Simulation summary

niccolite (NiAs), -1.5% biaxial strain in the (10-10) plane; LDA; volume per atom: 13.4 A^3/atom; vs expt.: unstrained NiAs (P63/mmc): volume 14.07 Å³/atom (diffraction)
gupeiite (Fe$_3$Si); PET-OMat-S (machine-learned potential); volume per atom: 10.9 A^3/atom; vs expt.: volume 11.34 Å³/atom (diffraction)
Ag$_4$RbFr$_3$ [Pmmm]; PBEsol; volume per atom: 39.9 A^3/atom
TiNb$_2$Sr$_3$O$_9$ [P-3m1]; HSE06; volume per atom: 12.6 A^3/atom
C$_2$Cl$_4$N$_3$P [Cmcm], at 4 GPa; r2SCAN+D3(BJ); volume per atom: 16.3 A^3/atom
Ta3Cr2Mo4 [P-3m1]; r2SCAN; volume per atom: 15.4 A^3/atom
ZrTiSnS6 [R-3], R-3 order with 100% unlike pairs; HSE06+D3; volume per atom: 22.2 A^3/atom
Ni$_4$Al$_3$ [I4/mmm]; r2SCAN; volume per atom: 11.9 A^3/atom
NaIn2I3 [Immm]; GAM; volume per atom: 44.9 A^3/atom
Np$_2$KTe$_6$ [Immm]; r2SCAN; volume per atom: 35.6 A^3/atom
In$_7$CdBa$_2$ [P-4m2]; PBEsol; volume per atom: 28.8 A^3/atom
Co$_3$Nb$_3$GeSi$_2$ [P-6]; PET-OMat-S (machine-learned potential); volume per atom: 13.8 A^3/atom